We ran PET-OMat-S (machine-learned potential) on CoAu3 [Pm-3m, No. 221] (remark: not the ground state) and found that its formation energy is 0.2 eV/atom.
We ran PBE on In4GaBAl2Sb8 [Cm, No. 8] and found that its In2GaAlSb4–In2BAlSb4 mixing energy (Pm endmembers as reference) is 3.186 meV/atom.
We ran PBE on a (010)-oriented film of WZrSi2 (film thickness ~10 Å, plane indexed on the ordered lattice, V replacing the outermost Zr atoms) and found that its N(E) within ~0.2 eV of E_F is 0.939 states/eV per atom, its spin polarization near the Fermi level is 12.36 % and its largest local magnetic moment (spin contribution) is 1.177 μ_B.
We ran r²SCAN on Nb6AlGa [Pm-3, No. 200] and found that its N(E) within ~0.4 eV of E_F is 1.166 states/eV per atom.
We ran PBEsol on a manganese atom occupying a nickel lattice site (site 3 of 3) in CuNiS2 [P3m1, No. 156] (1/9 substitution) and found that its length of lattice vector a is 3.600 Å, its length of lattice vector c is 16.37 Å, its average bond length at the dopant site (3 nearest neighbors) is 2.269 Å and its change in average atomic volume is 0.565 %.
We ran LDA on the (110) surface of CdO [F-43m] (10.6 Å film) and found that its E_vac − E_CBM is 5.7 eV.
When Ga2AlAs2Sb (100) [I-4m2, No. 119] (8.4-Å-thick slab) is calculated with PBE+D3(BJ), the computed VBM–CBM gap is 0.8 eV.
We ran optB88-vdW on Ga3AlSb2As2 [Pm, No. 6] and found that its formation energy is -0.3 eV/atom.
When pyrite-type SiP2 (001) [Pa-3, No. 205] (8.5-Å-thick slab) is calculated with r²SCAN, the work function φ is 5.1 eV.
When a neutral Si vacancy (next to 2 Co, 2 Ni and 6 Si) in CoNi3Si8 [Pmmm] (24-atom cell) is calculated with PBEsol, the average outward displacement of the defect's nearest neighbors is -0.009 Å and the max. displacement of host atoms is 0.046 Å.
We ran PBE on a 2D form of Sn2Si2S4Te3Se (remark: doubtful) and found that its work function φ is 4.7 eV.
We ran LDA on Cl substituting for S in Zr2N2S [P63/mmc] (1 in 6) (remark: doubtful: it includes the strain energy of another functional's geometry) and found that its energy of substitution is 0.2 eV.
In experiments on LiRh2Si2 (P4/mbm), a = 6.981, c = 2.746 Å (X-ray diffraction). We ran r²SCAN on LiRh2Si2 [P4/mbm] and found that its length of lattice vector a is 6.989 Å and its length of lattice vector c is 2.738 Å.
When InAl2AsBi2 (010) [Cm, No. 8] (8.9-Å-thick slab) is calculated with PBEsol, the computed E_g^dir is 0.884 eV.
When MgAg (110) [Pm-3m, No. 221] (9.1-Å-thick slab) is calculated with LDA, the work function φ is 4.1 eV.
When ZrSnHf2Si4O16 [Immm, No. 71] is calculated with r²SCAN, the volume is 10 A^3/atom.